Computed values

1. PdPtSi2 (P21/m, no. 11), (010) facet, 5.3 Å thick: r2SCAN work function 4.77 eV
2. SbScSe2Te (R3m, no. 160), two-dimensional crystal, 3L: HSE06 (remark: doubtful: the step to a band edge, which was taken from another method's bands, may not hold here) work function 6.02 eV
3. CoMn3 (Pm-3m, no. 221): PBEsol (remark: doubtful) volume 10.2 Å³ per atom
4. La2LuO6Y (Pm, no. 6): PBEsol density 7.368 g/cm³, mean distance to the nearest neighbour 2.253 Å, lattice constant a 5.826 Å, lattice constant b 3.745 Å, lattice constant c 6.587 Å, β of the conventional cell 90.64 °
5. As2CsFe2 (I4/mmm, no. 139), (101) facet, 3.6 Å thick: r2SCAN work function 4.23 eV [experiment: As2CsFe2 (122-type iron arsenide, I4/mmm): work function = 1.3 eV ((001) face, photoemission spectroscopy)]
6. ordered TiSi0.875Ge0.125 (P2/m, no. 10), neutral Vac_Ti (site 2 of 4), 32 atoms per supercell, pure elements as reference: r2SCAN formation energy 1.57 eV
7. δ-NTi, (110) facet, 8.9 Å thick: MEAM (force field) surface energy 2.62 J/m²
8. NiPd, (110) thin film, t_film ≈ 8 Å, surface ∥ parent {100}_cubic: optB88-vdW net magnetic moment 0.53 μB per atom
9. InS, sheet: PBEsol electron affinity 3.83 eV
10. CMoSiW (P31m, no. 157): SevenNet-0 (machine-learned potential) bulk modulus 245 GPa
11. GeSb2SeTe3 (R3m, no. 160), two-dimensional crystal, 2L: HSE06 (remark: doubtful) electron affinity 5.21 eV
12. HLi (Fm-3m, no. 225), Ni_Li, doped with 12.5% nickel: PBE0 (remark: doubtful) net spin moment of the cell 0.407 μB, largest spin moment on one atom 0.371 μB
13. CHfNTi (R3m, no. 160), (11-20) facet, 4.7 Å thick: r2SCAN work function 3.39 eV
14. BaS2Sn (P21/c, no. 14), (010) facet, 12.1 Å thick: PET-OMat-S (machine-learned potential) surface energy 0.17 J/m²
15. beta-Li2O4S (P21/c, no. 14), (100) facet, 8.1 Å thick: HSE06@PBE calculated band gap 7.54 eV
16. Ge3Si2C3 (P3m1), neutral Ge-on-Si antisite (site 1 of 2), 32-atom cell: PBE mean outward shift of the defect site's first shell of neighbours 0.051 Å, largest shift of a host atom 0.058 Å